## ordered InAs0.5P0.5(112) surface (P-4m2)
the study of adsorption in HSE06 (starting from r²SCAN+rVV10's structures) results
HSE06 adsorption energy of H: 0.29 eV

## CuSbSe(110) surface (Pmn2_1)
DFT (r2SCAN) results
DFT-r2SCAN adsorption energy of atomic hydrogen: 0.30 eV

## Ti4CO5(001) surface (C2/m)
the study of adsorption in HSE06 (starting from r²SCAN's structures) results
HSE06 adsorption energy of H: -0.47 eV

## CoCd12As23 (P1)
r²SCAN+rVV10 results
theoretical VBM–CBM gap: 0.53 eV

## SrCaAl4O8 (P21), (20-1) surface
DFT (r2SCAN) results
surface energy σ: 1.46 J/m²

## Zr6P2O (C2/m)
DFT (r2SCAN) results
ΔHf: -1.44 eV atom⁻¹

## KVOF4(010) surface (P2_1/c)
DFT (r2SCAN) results
surface energy σ: 0.11 J/m²

## Ac5SnTe4 (I4/m)
DFT (r2SCAN) results
calculated density: 7.62 g/cm³
ΔE vs. competing phases: -1 meV per atom
cohesive energy: 4.65 eV atom⁻¹
DOS at the Fermi level: 0.49 per eV per atom

## rutile titanium(IV) oxide, neutral titanium monovacancy (VTi)
DFT (r2SCAN) results
vacancy-induced Δμ_tot: 2 Bohr magnetons

## Sr3SiO5 (I4/mcm)
r²SCAN+U ΔSCF, scaled to measurement results
estimated position of the lowest-energy 4f–5d absorption of trivalent cerium: 2.81 eV

## Heusler Ni2HfAl (Fm-3m), neutral nickel monovacancy (VNi), μ_Ni at the Ni-rich limit
DFT (r2SCAN) results
formation energy: 0.95 eV

## ZrNiAu(001) surface (I4mm), ISPIN = 1
DFT (r2SCAN) results
surface energy σ: 1.95 J/m²

## NdTa3O9 (P2_1/m)
hybrid DFT (HSE06) results
volume per atom: 12.9 A^3/atom
experiment: volume 12.79 Å³/atom (diffraction)

## CaRuB (P4/nmm)
r²SCAN+rVV10 results
net spin moment: 0.00 μB per atom

## Bi3InO6(100) surface (Ia-3)
band alignment in G0W0 (on r²SCAN's bands) results
G₀W₀ ionization energy (IE) of the lowest-energy facet: 4.96 eV
G0W0 electron affinity: 1.39 eV

## gamma-lithium iron dioxide(110) surface, on: cation
r²SCAN+U results
remark: with the H2O split
adsorption energy of H2O at a cation site: -1.75 eV
ΔΔE_ads(CO − H2O) at a metal/metalloid ion site: 1.31 eV